CoNi$_{2}$Zn$_{3}$ (Cmmm) was studied in r2SCAN, where its plasma frequency ω$_{p}$ equals 5.02 eV, its root mean square (RMS) electron velocity on the Fermi surface equals 6.02 ×10⁵ m/s, its λ × ρ$_{0}$ equals 13.5 ×10⁻¹⁶ Ω m², its lowest free-carrier plasma energy equals 4.45 eV, its largest intraband plasma frequency equals 5.91 eV and its resistivity × MFP along the best axis equals 10.6 ×10⁻¹⁶ Ω m².
Li2DyYS4 (P2/m) was studied in r2SCAN, where its average Bader volume per Li atom equals 3.9 Å^3, its average Bader volume per Dy atom equals 15.3 Å^3, its average Bader volume per Y atom equals 14.1 Å^3 and its average Bader volume per S atom equals 31.5 Å^3.
Within r2SCAN, Ca$_{2}$Cu$_{3}$Al (P6$_{3}$/mmc) is found to have a CIE L* of 85, an a* of -2, a b* of 7 and a chroma (C*$_{ab}$) of 7.
Within r²SCAN+rVV10, C15H9F3O2 (P21) is found to have a V/N of 10.1 A^3/atom.
Within r2SCAN, Li7AuN2 (Cmmm) is found to have an energy above the convex hull of 15 meV per atom, an E$_{coh}$ per atom of 2.85 eV/atom, a volumetric mass density of 3.56 g/cc and a formation energy per atom including spin-orbit coupling of -0.439 eV/atom.
Within r2SCAN, La2PdZn7 (P-4m2) is found to have a ρλ along the worst axis of 22.3 ×10⁻¹⁶ Ω m².
BiAsN (C2/m) was studied in r²SCAN+rVV10, where its average Bader volume per Bi atom equals 28.7 Å^3, its average Bader volume per As atom equals 32.2 Å^3 and its average Bader volume per N atom equals 19.2 Å^3.
Within r2SCAN, La$_{2}$YZrP$_{4}$ (P2/m) is found to have a C$_{44}$ of 77.1 GPa, a C$_{55}$ of 76.8 GPa, a C$_{66}$ of 59.1 GPa, a C$_{15}$ of -22.9 GPa, a C$_{25}$ of 23.1 GPa and a C$_{35}$ of -0.7 GPa.
RbDy2CuSe4 (Cmcm) was studied in r²SCAN+rVV10, where its Cu quadrupolar coupling magnitude equals 13.7 MHz and its highest zero-field quadrupole resonance frequency of the Cu nuclei equals 7.83 MHz.
Within r2SCAN, ZrNbSi (I4/mmm) is found to have a formation energy from the elements of -0.80 eV/atom.
half-Heusler ScAuSn (F$\bar{4}$3m) was studied in r2SCAN, where its average Bader volume per Sc atom equals 12.0 Å^3, its average Bader volume per Au atom equals 29.0 Å^3 and its average Bader volume per Sn atom equals 26.6 Å^3.
Within r2SCAN, Zr3Ir2Si3 (Cmcm) is found to have a distance between the nearest iridium and silicon atoms of 2.38 angstrom and a distance between the nearest zirconium and silicon atoms of 2.73 angstrom.
BiB$_{3}$O$_{6}$ (Pca2$_{1}$) was studied in r2SCAN, where its m$_{e}$* along c equals 1.5 m0, its effective electron mass in the a direction equals 2.3 m0 and its m$_{e}$*[010] equals 2.5 m0.
Within r2SCAN, Sr$_{2}$NiPdIn$_{4}$ (Amm2) is found to have an EFG V$_{zz}$ (Ni) of -2.59 ×10²¹ V/m², an asymmetry parameter η of the Ni EFG tensor of 0.33, a Ni quadrupolar coupling magnitude of 10.1 MHz, a highest zero-field quadrupole resonance frequency of the Ni nuclei of 5.16 MHz, an EFG V$_{zz}$ (Pd) of 7.50 ×10²¹ V/m² and an asymmetry parameter η of the Pd EFG tensor of 0.11.
WB$_{2}$ (R$\bar{3}$m) was studied in r2SCAN, where its bulk elastic modulus equals 322 GPa. As measured, WB2 (P63/mmc) has a bulk modulus of 349 GPa (powder, ultrasonic).
Within r2SCAN, Ti$_{5}$Ga$_{3}$S (P6$_{3}$/mcm) is found to have a V/N of 15.8 A^3/atom.